Computed values

Li6NCl3 (P-3m1), S_Cl (site 1 of 2), on 1 of 12 sublattice sites | HSE06 (remark: doubtful) | calculated widest gap near the Fermi level: 3.689 eV | net spin moment of the cell: 0.000 μB | largest spin moment on one atom: 0.000 μB
wurtzite-derived manganese germanium nitride, Al_Ge, on 1 of 8 sublattice sites | r2SCAN | calculated widest gap near the Fermi level: 1.626 eV | calculated gap between filled and empty levels: 0.000 eV [observed: undoped MnGeN2 (Pna21): band gap = 2.5 eV (powder, diffuse reflectance)]
Zn2GeTe4 (I-42m), neutral v_Te, 35 atoms/cell | r2SCAN | calculated widest gap near the Fermi level: 0.806 eV | calculated gap between filled and empty levels: 0.806 eV
Na2SrSnCl6 (R3) | HISS | calculated widest gap near the Fermi level: 5.074 eV | calculated gap between filled and empty levels: 5.074 eV
Na2YInI6 (R3), neutral Na vacancy (site 2 of 2), 30-atom cell | r2SCAN | calculated widest gap near the Fermi level: 1.977 eV | calculated gap between filled and empty levels: 0.158 eV
rhombohedral bismuth iron oxide (R3c), Cr_Fe, on 1 of 6 sublattice sites | HSE06 | calculated widest gap near the Fermi level: 2.962 eV | calculated gap between filled and empty levels: 2.962 eV | net spin moment of the cell: 2 μB | largest spin moment on one atom: 4.095 μB
Sc2GaAl2N5 (Imm2), neutral v_Ga, 50 atoms/cell | HISS (remark: doubtful) | calculated widest gap near the Fermi level: 1.284 eV
SnGa2O4 (Ama2), neutral He_i, 42 atoms/cell | HSE06 | calculated widest gap near the Fermi level: 4.088 eV | calculated gap between filled and empty levels: 4.088 eV